Q: What does DFT (PBE) give for Ba2SnTiO6 [Fm-3m] (+1% biaxial strain in the (001) plane)?
A: The volumetric mass density is 6.393 g/cm3, the ⟨d_NN⟩ is 2.191 Å, the shortest O–neighbor distance in the first coordination shell is 1.980 Å, the longest O–neighbour distance in the first coordination sphere is 2.123 Å and the perpendicular strain ε_⊥ along the (001) normal is -0.674 %.

Task: estimate the DFT (PBE) result for molybdenum manganese nickel boride (Mo3Mn2NiB) [Fd-3m, no. 227].
Answer: ΔE_f 0.0 eV atom⁻¹

Q: What does DFT (PBE) give for TaNb2WCo8 intermetallic [R3m, no. 160] (spin-restricted)?
A: The mean atomic volume is 12 Å³ per atom.

Task: estimate the DFT (PBE) result for Dy4Mn5Co3 intermetallic [P6_3/mmc, no. 194].
Answer: mean atomic volume 16 Å³ per atom

Task: estimate the PET-OMat-S (machine-learned potential) result for InAlAsP [Pmm2] (remark: without LO-TO splitting).
Answer: highest-frequency Γ mode without LO–TO splitting 384 cm⁻¹

Task: estimate the DFT-LDA result for SeTeW [P6_3mc, no. 186] (remark: doubtful: it includes the strain energy of another functional's geometry).
Answer: ΔE_f -0.3 eV atom⁻¹

Task: estimate the MACE-MPA-0 (machine-learned potential) result for NbMoNi6 intermetallic [P-6m2, no. 187] (pressurized to 2.5 GPa).
Answer: mean atomic volume 12 Å³ per atom

Q: What does r2SCAN+rVV10 give for gamma-GeTe [Pnma]?
A: The volumetric mass density is 6.167 g/cm3, the ⟨d_NN⟩ is 2.835 Å, the lattice parameter along the a axis is 12.03 Å, the b is 4.181 Å, the unit-cell parameter c is 4.288 Å and the avg. NN distance at the Te site (3 neighbors) is 2.837 Å.
In the lab, GeTe (R3m) shows a density of 6.2 g/cm³ (approximate).

Q: What does SevenNet-0 (machine-learned potential) give for orthorhombic perovskite MgO3Ti [Pnma, no. 62]?
A: The ΔE_f is -2.9 eV atom⁻¹.
In experiments on MgO3Ti (R-3), the formation enthalpy is -1570 kJ/mol (298 K, Kubaschewski's thermochemical tables).

Task: estimate the DFT (PBE) result for BaPTe3 [P21/c].
Answer: average electron effective mass 0.47 m_0

Q: What does DFT (PBEsol) give for Pb3SSe2 [C2/m, no. 12] ((001) plane strained biaxially by +3.6%, remaining dimensions unchanged) (remark: doubtful: it relaxed to a cell whose proportions differ from the given one's by over 8%)?
A: The elastic strain energy is 25.53 meV atom⁻¹ and the average in-plane stress (σ_xx + σ_yy)/2 (tensile > 0) is 3.811 GPa.

Task: estimate the EAM (force field) result for Mg6CoNi2 intermetallic [P2, no. 3] (+2% biaxial strain parallel to (001)) (remark: doubtful: it relaxed to a cell whose proportions differ from the given one's by over 8%).
Answer: mean atomic volume 20 Å³ per atom